Calculated properties

| Formula | Symmetry | Case | Functional | Remark | Formation energy per atom [eV/atom] | measured |
|---|---|---|---|---|---|---|
| trigonal HfSSe | P3m1, trigonal | - | revTPSS | doubtful: it includes the strain energy of another functional's geometry | -1.49 | - |
| trigonal AlIn3P4 | P3m1, trigonal | - | MS2 | doubtful: it includes the strain energy of another functional's geometry | -0.35 | - |
| alpha-caesium lead iodide | Pm-3m, cubic | - | vdW-DF-cx | - | -1.43 | CsPbI3 (Pnma): formation enthalpy = -538.9 kJ/mol, or -1.117 eV/atom (solution calorimetry in DMSO) |
| AlB7As8 | Fmm2 | - | MACE-MPA-0+D3(BJ) (machine-learned potential) | - | 0.51 | - |
| B82 InNi2 | - | - | DFT (PBE) | doubtful: it includes the strain energy of another functional's geometry | -0.01 | - |
| SrHfSi3O9 | P-6c2 | - | MACE-MPA-0 (machine-learned potential) | - | -3.23 | - |
| monoclinic ZnCdMg2O4 | Pm, monoclinic | - | r2SCAN meta-GGA | doubtful: it includes the strain energy of another functional's geometry | -2.15 | - |
| trigonal GaAl5As6 | P31m, trigonal | - | DFT (PBE) | - | -0.46 | - |
| orthorhombic chromium(III) vanadate | - | - | DFT (PBEsol) | doubtful: it includes the strain energy of another functional's geometry | -2.38 | - |
| Ag3Zn3Sn2 | Pmm2 | - | r2SCAN meta-GGA | doubtful: it includes the strain energy of another functional's geometry | 0.12 | - |
| trigonal Al2Mn2Li2O7 | P-31c, trigonal | - | PBE+U | - | -2.22 | - |
| cubic Al4CaMgO8 | F-43m, cubic | - | DFT (PBEsol) | - | -3.05 | - |
| TiMoS2Se2 | P3m1 | - | PBE+D3(BJ) | - | -0.97 | - |
| trigonal Al8NbTa3 | P3m1, trigonal | - | LAK | doubtful: it includes the strain energy of another functional's geometry | -0.33 | - |
| monoclinic Nb3TaN4 | C2, monoclinic | - | DFT (PBEsol) | - | -1.35 | - |
| CuNiRh4S8 | F-43m | - | r2SCAN meta-GGA | doubtful: it includes the strain energy of another functional's geometry | -0.58 | - |
| tetragonal Al3Cu3Ni2 | P4mm, tetragonal | - | r2SCAN meta-GGA | - | -0.22 | - |
| PtAgAu2 | P2/m | - | DFT (PBEsol) | - | 0.00 | - |
| trigonal Au3RbSe2 | P-3m1, trigonal | - | DFT (PBE) | - | -0.46 | - |
| cubic Hg3PO4I | P213, cubic | - | DFT (PBE) | - | -1.20 | - |
| In5AlSb6 | P3m1 | - | RPBE+D3 | doubtful: it includes the strain energy of another functional's geometry | -0.14 | - |
| MoTaSe4 | - | 2D sheet | DFT (PBE) | - | -0.73 | - |
| tetragonal BiAlCa3Ba3O2 | P-4m2, tetragonal | - | r2SCAN meta-GGA | - | -1.49 | - |
| tetragonal Sn2CaBaO6 | P4/mmm, tetragonal | - | r2SCAN meta-GGA | - | -2.40 | - |